DFT results

| crystal | space group | system | functional | result | measured |
|---|---|---|---|---|---|
| corundum-type Ti2O3 | R-3c | +0.5% biaxial strain in the (10-10) plane | GFN1-xTB (tight binding) | calculated energy gap 0.00 eV | unstrained Ti2O3 (corundum, R-3c): band gap 0.2 eV (298 K) |
| cubic potassium iodide (KI) | #221 | - | PBE | formation energy from the elements -1.52 eV atom⁻¹ | KI (Fm-3m): formation enthalpy -327.7 kJ/mol, or -1.698 eV/atom (298 K, thermochemical tables) |